DFT results

crystal & space group & case & method & result & measured \\
\hline
AlNi & R-3m & +4.5% biaxial strain in the (0001) plane & GGA-PBEsol & lattice constant a 2.823 Å; lattice constant c 11.30 Å; density 5.471 g/cm³; mean distance to the nearest neighbour 2.491 Å; shortest distance from Al to its first shell of neighbours 2.491 Å; longest distance from Al to its first shell of neighbours 2.823 Å & unstrained AlNi (B2, Pm-3m): density 5.9 g/cm³ \\
TiO2(B) & C2/m & (001) in-plane biaxial strain of +1.5% & DFT-LDA & lattice constant a 12.26 Å; lattice constant b 3.760 Å; lattice constant c 6.417 Å; density 3.755 g/cm³; mean distance to the nearest neighbour 1.850 Å; shortest distance from Ti to its first shell of neighbours 1.758 Å & TiO2 (C2/m): a = 12.179, b = 3.741, c = 6.525 Å (powder, diffraction, on the paper's own axes); unstrained TiO2 (TiO2(B), monoclinic, C2/m): density 3.73 g/cm³ \\
Ga1 S2 Sc1 Se1 & P2/m & - & GGA-PBEsol & lattice constant a 3.920 Å; lattice constant b 3.501 Å; lattice constant c 7.967 Å; density 3.965 g/cm³; mean distance to the nearest neighbour 2.453 Å; β of the conventional cell 99.07 ° & - \\
CuNi3 & Pm-3m & at 6 GPa & GGA-PBEsol & lattice constant a 3.455 Å; density 9.647 g/cm³; mean distance to the nearest neighbour 2.443 Å; shortest distance from Ni to its first shell of neighbours 2.443 Å; longest distance from Ni to its first shell of neighbours 2.443 Å; change in volume -2.621 % & - \\
SrCaVO4 & I4mm & - & GGA-PBE & lattice constant a 3.782 Å; lattice constant c 12.45 Å; density 4.526 g/cm³; mean distance to the nearest neighbour 2.065 Å & - \\
Cd4 Hf1 O8 Sn1 & P2/m & (010) in-plane biaxial strain of +0.5% & GGA-PBE & lattice constant a 5.639 Å; lattice constant b 3.229 Å; lattice constant c 10.35 Å; density 7.713 g/cm³; mean distance to the nearest neighbour 2.157 Å; shortest distance from Cd to its first shell of neighbours 2.266 Å & - \\
Ni1 Se2 Zn1 & R-3m & (0001) in-plane biaxial strain of -1.6% & GGA-PBE & lattice constant a 3.573 Å; lattice constant c 18.58 Å; density 6.840 g/cm³; mean distance to the nearest neighbour 2.529 Å; shortest distance from Zn to its first shell of neighbours 2.692 Å; longest distance from Zn to its first shell of neighbours 2.692 Å & - \\
ZrCoH3 & Cmcm & - & GGA-PBE & lattice constant a 3.533 Å; lattice constant b 10.39 Å; lattice constant c 4.322 Å; density 6.415 g/cm³; mean distance to the nearest neighbour 1.748 Å; shortest distance from Co to its first shell of neighbours 1.613 Å & a = 3.527, b = 10.463, c = 4.343 Å (powder, 298 K, diffraction, on the paper's own axes), density 6.5 g/cm³ \\
Nd6 Ni2 Si3 & Pm & - & GGA-PBE & lattice constant a 11.68 Å; lattice constant b 4.488 Å; lattice constant c 11.74 Å; β of the conventional cell 118.9 ° & - \\
Cd8 S1 Se7 & Pm & - & DFT-LDA & lattice constant a 10.09 Å; lattice constant b 4.236 Å; lattice constant c 10.09 Å; density 5.724 g/cm³; mean distance to the nearest neighbour 2.581 Å; β of the conventional cell 93.33 ° & - \\
Al1 Bi1 La1 O6 Sc1 & R3 & - & DFT-LDA & lattice constant a 5.486 Å; lattice constant c 13.50 Å; density 7.301 g/cm³; mean distance to the nearest neighbour 2.011 Å & - \\
Hf1 N4 Nb1 Ta2 & P-6m2 & - & GGA-PBEsol & lattice constant a 2.982 Å; lattice constant c 11.05 Å; density 13.45 g/cm³; mean distance to the nearest neighbour 2.196 Å; shortest distance from N to its first shell of neighbours 2.176 Å; longest distance from N to its first shell of neighbours 2.238 Å & - \\
As1 Ca2 Hg2 Sb1 & P4mm & - & GGA-PBE & lattice constant a 5.760 Å; lattice constant c 5.847 Å; density 5.805 g/cm³; mean distance to the nearest neighbour 2.853 Å & - \\
Os2 Re1 Si2 Y1 & Cmmm & at 6 GPa & GGA-PBE & lattice constant a 5.515 Å; lattice constant b 9.168 Å; lattice constant c 3.817 Å; density 12.25 g/cm³; mean distance to the nearest neighbour 2.552 Å; shortest distance from Os to its first shell of neighbours 2.458 Å & - \\
Nb1 Ru4 Ta2 Ti1 & Cmmm & at 4 GPa & GGA-PBE & lattice constant a 6.576 Å; lattice constant b 8.656 Å; lattice constant c 4.326 Å; density 12.23 g/cm³; mean distance to the nearest neighbour 2.686 Å; shortest distance from Ru to its first shell of neighbours 2.633 Å & - \\
Cd2 O7 Sb2 & Fd-3m & - & GGA-PBEsol & lattice constant a 10.33 Å; density 7.002 g/cm³; mean distance to the nearest neighbour 2.051 Å & a = 10.257 Å (powder, X-ray diffraction) \\
Al1 As1 Ga1 Sb1 & P3m1 & (0001) in-plane biaxial strain of -0.8% & GGA-PBE & lattice constant a 4.177 Å; lattice constant c 6.973 Å; density 4.625 g/cm³; mean distance to the nearest neighbour 2.536 Å; shortest distance from Al to its first shell of neighbours 2.529 Å; longest distance from Al to its first shell of neighbours 2.701 Å & - \\
NbVO5 & Pnma & +3.6% biaxial strain in the (001) plane & GGA-PBEsol & lattice constant a 12.33 Å; lattice constant b 5.752 Å; lattice constant c 6.675 Å; density 3.142 g/cm³; mean distance to the nearest neighbour 1.774 Å; shortest distance from V to its first shell of neighbours 1.698 Å & - \\
Cr1 Li2 O4 Sr1 & P3_121 & - & PBE+U & lattice constant a 5.193 Å; lattice constant c 12.79 Å & - \\
Hf1 O8 Ti3 & Cm & - & GGA-PBE & lattice constant a 12.65 Å; lattice constant b 3.859 Å; lattice constant c 8.842 Å; density 4.840 g/cm³; mean distance to the nearest neighbour 1.867 Å; β of the conventional cell 134.3 ° & - \\
Na5 Ni9 O16 & P2/m & - & PBE+U & lattice constant a 5.156 Å; lattice constant b 11.63 Å; lattice constant c 5.484 Å; β of the conventional cell 109.0 ° & - \\
RbScTi2O6 & I-42m & at 2.5 GPa & r²SCAN & lattice constant a 5.351 Å; lattice constant c 7.837 Å; density 4.768 g/cm³; mean distance to the nearest neighbour 2.059 Å; shortest distance from O to its first shell of neighbours 1.959 Å; longest distance from O to its first shell of neighbours 2.151 Å & - \\
Co3 Ir1 & R-3m & - & GGA-PBE & lattice constant a 2.611 Å; lattice constant c 24.72 Å; density 12.60 g/cm³; mean distance to the nearest neighbour 2.508 Å & - \\
Co1 Ge3 Pd2 Ti3 & Amm2 & -2% [001] uniaxial strain & GGA-PBE & lattice constant a 3.779 Å; lattice constant b 11.48 Å; lattice constant c 6.254 Å; density 7.748 g/cm³; mean distance to the nearest neighbour 2.485 Å; shortest distance from Ti to its first shell of neighbours 2.655 Å & - \\
Cr1 Mo5 N8 Zr2 & P2/m & at 3 GPa & r²SCAN & lattice constant a 4.970 Å; lattice constant b 2.905 Å; lattice constant c 11.33 Å; density 8.392 g/cm³; mean distance to the nearest neighbour 2.143 Å; shortest distance from N to its first shell of neighbours 2.064 Å & - \\
WSSe & R3m & - & PBE+D3(BJ) & lattice constant a 3.220 Å; lattice constant c 18.55 Å; density 8.820 g/cm³; mean distance to the nearest neighbour 2.452 Å & - \\
hexagonal CsMgCl3 & - & (0001) in-plane biaxial strain of +0.5% & GGA-PBE & lattice constant a 7.484 Å; lattice constant c 6.254 Å; density 2.885 g/cm³; mean distance to the nearest neighbour 2.765 Å; shortest distance from Cs to its first shell of neighbours 3.747 Å; longest distance from Cs to its first shell of neighbours 3.909 Å & unstrained CsMgCl3 (P63/mmc): a = 7.269, c = 6.187 Å; unstrained CsMgCl3 (hexagonal, CsNiCl3 type, P63/mmc): density 3.09 g/cm³ (single crystal, X-ray density) \\
Mo1 W7 & C2/m & - & GGA-PBE & lattice constant a 5.511 Å; lattice constant b 18.02 Å; lattice constant c 2.756 Å; density 17.80 g/cm³; mean distance to the nearest neighbour 2.754 Å; β of the conventional cell 109.5 ° & - \\
Ge2 Sc2 Te5 & P-3m1 & (11-20) in-plane biaxial strain of -0.5% & r2SCAN+rVV10 & lattice constant a 4.158 Å; lattice constant c 17.00 Å; density 5.676 g/cm³; mean distance to the nearest neighbour 2.900 Å; shortest distance from Sc to its first shell of neighbours 2.834 Å; longest distance from Sc to its first shell of neighbours 3.075 Å & - \\
As2 B3 In2 N3 & R3m & - & r2SCAN+rVV10 & lattice constant a 3.010 Å; lattice constant c 49.26 Å; density 5.850 g/cm³; mean distance to the nearest neighbour 1.817 Å; shortest distance from B to its first shell of neighbours 1.497 Å; longest distance from B to its first shell of neighbours 1.818 Å & - \\
Y5Sb3 & P63/mcm & - & GGA-PBEsol & lattice constant a 8.863 Å; lattice constant c 6.223 Å; density 6.352 g/cm³; mean distance to the nearest neighbour 3.045 Å & a = 8.889, c = 6.326 Å (powder X-ray diffraction) \\
Al1 As1 O3 & R3m & at 1.5 GPa & GGA-PBE & lattice constant a 5.343 Å; lattice constant c 6.980 Å; density 4.327 g/cm³; mean distance to the nearest neighbour 1.856 Å; shortest distance from O to its first shell of neighbours 1.854 Å; longest distance from O to its first shell of neighbours 2.059 Å & - \\